DFT results

orthorhombic Mo2NiB2 by r²SCAN, Reuss's bound at 300 K => Reuss bulk modulus at 300 K by r2SCAN 304.0 GPa
MnPd2 in Pnma by r²SCAN, Reuss's bound at 300 K => Reuss bulk modulus at 300 K by r2SCAN 144.4 GPa
CrVO4-type FePO4 by r²SCAN, Reuss's bound at 300 K => Reuss bulk modulus at 300 K by r2SCAN 96.2 GPa [lab value: bulk modulus = 104 GPa (high-pressure neutron powder diffraction)]
rock salt TaC by r²SCAN, Reuss's bound at 300 K => Reuss bulk modulus at 300 K by r2SCAN 329.0 GPa [lab value: bulk modulus = 344 GPa (room-temperature experiment of Brown et al. 1966)]